Calculated properties

| Crystal | Space group | System | Functional | Remark | Highest Γ-point phonon frequency [1/cm] | experimental value |
|---|---|---|---|---|---|---|
| AsI$_3$ | P$\bar{3}$1m | - | PBE+D3(BJ) | without LO-TO splitting | 199 | AsI3 (R-3): highest zone-centre phonon = 216 cm⁻¹ (solid-state vibrational spectra) |
| SnTiSr$_2$O$_6$ | Fm$\bar{3}$m | - | PBEsol | without LO-TO splitting | 821 | - |
| HgCd$_5$Se$_2$Te$_4$ | P3m1 | - | PBE | without LO-TO splitting | 178 | - |
| In4S3Se3 | R32 | -2.4% biaxial strain in the (10-10) plane | PET-MAD-S 1.6 (machine-learned potential) | without LO-TO splitting | 308 | - |
| delta-HfN | - | - | PBE | without LO-TO splitting | 487 | - |
| Ruddlesden-Popper TiSr$_2$O$_4$ | I4/mmm | (100) in-plane biaxial strain of +1.5% | r²SCAN | doubtful; without LO-TO splitting | 551 | unstrained TiSr2O4 (I4/mmm): highest zone-centre phonon = 578 cm⁻¹ (powder, Raman) |
| Zn$_4$SeTe$_3$ | Pm | - | PBEsol | without LO-TO splitting | 207 | - |
| WSe3 | P-421m | - | PET-MAD-S 1.6 (machine-learned potential) | without LO-TO splitting | 357 | - |
| half-Heusler MgCuBi | F-43m | - | PBEsol | without LO-TO splitting | 196 | - |
| Hf$_2$WNbO$_8$ | Immm | - | MACE-MPA-0 (machine-learned potential) | without LO-TO splitting | 670 | - |
| 4H-Ge | - | - | CHGNet 0.3.0 (machine-learned potential) | without LO-TO splitting | 185 | Ge (diamond, Fd-3m): highest zone-centre phonon = 300.6 cm⁻¹ (Raman) |
| beta-GaSe | P6$_3$/mmc | +2.25% shear, axes [1$\bar{1}$00] and [0001] | PBE+D3(BJ) | without LO-TO splitting | 303 | unstrained GaSe (hexagonal layered (beta), P63/mmc): highest zone-centre phonon = 306.4 cm⁻¹ (single crystal, Raman scattering) |
| CuScRbN$_2$ | P$\bar{4}$m2 | - | MACE-MPA-0 (machine-learned potential) | without LO-TO splitting | 474 | - |
| AgZn2InSe4 | Cm | - | MACE-MPA-0 (machine-learned potential) | without LO-TO splitting | 216 | - |
| Al$_2$LaGe$_2$ | P$\bar{3}$m1 | (0001) in-plane biaxial strain of -0.75% | PBEsol | without LO-TO splitting | 301 | - |
| NaBSe$_2$ | P3m1 | - | PET-OMAD-S (machine-learned potential) | without LO-TO splitting | 738 | - |
| K2PdCl4 | P4/mmm | +1.5% biaxial strain in the (001) plane | LDA | without LO-TO splitting | 343 | unstrained K2PdCl4 (P4/mmm): highest zone-centre phonon = 336 cm⁻¹ (vibrational spectroscopy) |
| TiW | Pm-3m | -2.4% uniaxial strain along [111] | PBE | without LO-TO splitting | 247 | - |
| HgCd$_5$S$_3$Se$_3$ | P3m1 | - | Stillinger-Weber (force field) | without LO-TO splitting | 370 | - |
| InBNAs | P3m1 | - | PBEsol | without LO-TO splitting | 914 | - |
| SiGe | P-6m2 | +0.8% biaxial strain in the (10-10) plane | PBE | without LO-TO splitting | 465 | Si0.5Ge0.5 (diamond-type random alloy, Fd-3m): highest zone-centre phonon = 490 cm⁻¹ (film, 300 K, Raman scattering) |
| GaIn$_3$Se$_3$S | P3m1 | (0001) in-plane biaxial strain of -3% | PBE+D3(BJ) | without LO-TO splitting | 294 | - |
| AgAlS2 | P3m1 | - | PBEsol | without LO-TO splitting | 445 | - |
| wurtzite CdSe | P63mc | +3% uniaxial strain along [0001], other dimensions held | PET-OMAD-S+D3(BJ) (machine-learned potential) | without LO-TO splitting | 181 | - |